{"formula": "Mo₂SSe₂Te", "sg": "P2₁/m", "case": "(001) in-plane biaxial strain of +2.4%", "xc": "HSE06@PBE", "theoretical E_gap [eV]": 1.0}
{"formula": "HfTiSn2O8", "sg": "P3m1", "case": "+1.5% uniaxial strain along [0001], other dimensions held", "xc": "GGA-PBEsol", "theoretical E_gap [eV]": 3.6}
{"formula": "NaAgHgO₂", "sg": "I4mm", "xc": "r²SCAN", "theoretical E_gap [eV]": 0.0}
{"formula": "AuZn₃", "sg": "Pm3̄m", "case": "cell parameters taken from AuCu₃", "xc": "rSCAN", "theoretical E_gap [eV]": 0.0, "experiment": "unstrained AuZn3 (primitive cubic, Pm-3n): band gap = 0 eV (a metal, no gap)"}
{"formula": "beta-InSe", "xc": "HSE", "theoretical E_gap [eV]": 1.0, "experiment": "band gap = 1.34 eV (single crystal, 17 K, optical absorption edge)"}
{"formula": "GeTiO₄", "sg": "Cmmm", "xc": "B3LYP", "theoretical E_gap [eV]": 3.1}
{"formula": "Ba₂RuTiO₆", "sg": "P4/mmm", "xc": "HSE", "theoretical E_gap [eV]": 0.0}
{"formula": "Hf2N2S", "sg": "Immm", "xc": "GGA-PBE", "theoretical E_gap [eV]": 2.2}
{"formula": "full-Heusler MnPd₂Ge", "xc": "GGA-PBE", "theoretical E_gap [eV]": 0.0}
{"formula": "SnZnS₂", "sg": "P6̄m2", "xc": "GGA-PBEsol", "theoretical E_gap [eV]": 1.2}
{"formula": "YNbO₄", "sg": "P2₁", "xc": "HSE06@PBE", "theoretical E_gap [eV]": 4.6, "experiment": "YNbO4 (C2/c): band gap = 4.4 eV (transmittance)"}
{"formula": "monoclinic GaAlO3", "sg": "C2/m", "case": "-2% biaxial strain in the (001) plane", "xc": "PBE0@PBE", "theoretical E_gap [eV]": 6.1, "experiment": "GaAlO3 (alloy, R-3c): band gap = 6.45 eV (film, XPS energy-loss onset)"}
{"formula": "ReSTe", "sg": "P6₃mc", "xc": "r2SCAN+D3(BJ)-ATM+SOC", "theoretical E_gap [eV]": 0.0}
{"formula": "PbAsO3", "sg": "Fm-3m", "case": "at 8 GPa", "xc": "HSE06@PBE", "theoretical E_gap [eV]": 1.2}
{"formula": "TiV", "sg": "I4₁/amd", "case": "cell parameters taken from TiNb", "xc": "GGA-PBEsol", "theoretical E_gap [eV]": 0.0}
{"formula": "L12 PdNi₃", "sg": "Pm3̄m", "xc": "GGA-PBEsol", "theoretical E_gap [eV]": 0.0}